Simulation summary

r2SCAN run on ordered Hg0.25Mg0.75S in R3m, #160 finished: static dielectric constant = 8.7
r²SCAN+D3(BJ)-ATM run on Cs2MgI2Br2 in I4/mmm finished: static dielectric constant = 7.2
r2SCAN run on Mg4S2SeTe in Pm, #6 finished: static dielectric constant = 7.0
r2SCAN run on ScBiSbInO6 in R3, #146, at 2 GPa finished: static dielectric constant = 15.9
PBEsol run on ordered Mg0.75Cd0.25O in P-43m, #215 finished: static dielectric constant = 6.8
PBEsol run on Cs4Au2SbP in Amm2 (remark: doubtful) finished: static dielectric constant = 14.5
r2SCAN run on orthorhombic potassium cyanide in Pmmn, #59 finished: static dielectric constant = 4.4; vs expt.: KCN (Fm-3m): static permittivity 6.15 (298 K, at 2 MHz)
r²SCAN+D3(BJ)-ATM run on cubic perovskite BZO, +4.5% shear strain between [110] and [001] finished: static dielectric constant = 53.9; vs expt.: unstrained BaZrO3 (cubic perovskite, Pm-3m): static permittivity 43
PBEsol run on Cd2MgBeTeSe3 in Cm, #8 (remark: doubtful) finished: static dielectric constant = 9.9
PBEsol run on Ga2CuLiSe2S2 in C2, #5 (remark: doubtful) finished: static dielectric constant = 10.3
r2SCAN run on PbAuCl3 in Pm, #6, on the lattice of AgPbCl3 finished: static dielectric constant = 8.8
r²SCAN+D3(BJ)-ATM run on RhNaS2 in R-3m, #166 finished: static dielectric constant = 12.5
r2SCAN run on Li5PS in P4/mmm, #123 finished: static dielectric constant = 14.9
PBEsol run on orthorhombic lanthanum tantalate, -3.6% biaxial strain in the (010) plane finished: static dielectric constant = 48.8; vs expt.: unstrained LaTaO4 (monoclinic P21/c): static permittivity 21.2 (ceramic, 300 K, infrared reflectivity fit)
r2SCAN run on NbTl2CsTe4 in I-42m, #121 finished: static dielectric constant = 15.0
r2SCAN run on lithium thioantimonate (Li3SbS4) in P-43m, #215, +1% biaxial strain in the (001) plane, other dimensions held finished: static dielectric constant = 6.7
PBEsol run on LuFrSe2 in R-3m, #166, +0.8% biaxial strain in the (10-10) plane finished: static dielectric constant = 14.2
r²SCAN+D3(BJ)-ATM run on BiScCsH in P3m1, #156 finished: static dielectric constant = 9.3
PBEsol run on ZnAlSbTe in R3m, +1% uniaxial strain along [1-100] (remark: doubtful) finished: static dielectric constant = 12.6
PBEsol run on zinc-blende aluminium phosphide finished: static dielectric constant = 10.5; vs expt.: static permittivity 9.8 (zincblende)
PBEsol run on TlBiF6 in R-3, #148, -1.2% biaxial strain in the (10-10) plane finished: static dielectric constant = 9.6
r²SCAN+D3(BJ)-ATM run on OsRb2O2F4 in C2/m, #12, +2.25% shear strain between [010] and [100] finished: static dielectric constant = 7.0
r2SCAN run on Lu2Si2O7 in C2/m, +3% biaxial strain in the (100) plane finished: static dielectric constant = 8.7
r2SCAN run on Cs2Bi2O5 in P1 (remark: doubtful: this method may have relaxed the cell to another structure than the given one) finished: static dielectric constant = 10.5
r2SCAN run on GaCuCl4 in I-4, #82, -2% biaxial strain in the (001) plane finished: static dielectric constant = 4.9
AM05 run on MoMgSrBaO6 in F-43m, #216 finished: static dielectric constant = 32.5
r2SCAN run on CaV2O6 in C2/m finished: static dielectric constant = 11.2; vs expt.: static permittivity 10.2 (powder, microwave dielectric measurement)
PBEsol run on ZnBeSe2 in Cm, #8 finished: static dielectric constant = 9.1
AM05 run on sodium peroxide (NaO) in P63/mmc, #194 finished: static dielectric constant = 7.4
r2SCAN run on ZrMgBaSe4 in P4/nbm, #125, +2.4% biaxial strain in the (001) plane, other dimensions held finished: static dielectric constant = 8.2
PBEsol run on NbScSr2O6 in Fm-3m, #225 finished: static dielectric constant = 235.3
r2SCAN run on PdSrH6 in R-3m, #166, -2.25% uniaxial strain along [0001] finished: static dielectric constant = 12.5